MgI2 in Ibam by DFT-HSE06 -> calculated band gap 4.99 eV
orthorhombic CsYCoS₃ in Cmcm, no. 63 by DFT-HSE06 -> calculated band gap 2.51 eV
tetragonal La₁₀Se₉S₁₀ in P-4, no. 81 by DFT-HSE06 -> calculated band gap 0.56 eV
monoclinic Tl₅SrTiVS₈ in P2, no. 3 by r2SCAN+rVV10 -> calculated band gap 1.77 eV
tetragonal Zn₃BeSe₄ in I-42m, no. 121 by DFT-HSE06 -> calculated band gap 2.98 eV
double perovskite Ba2ScTaO6 in Fm-3m by DFT-HSE06 -> calculated band gap 4.68 eV; vs observed: band gap 4.66 eV (powder, diffuse reflectance)
KNaCaCuO2 in I-4m2 by DFT-r2SCAN -> calculated band gap 0.00 eV
trigonal NaLa₂Ga₃GeAs₄O₂ in P3m1, no. 156 by DFT-HSE06 -> calculated band gap 0.06 eV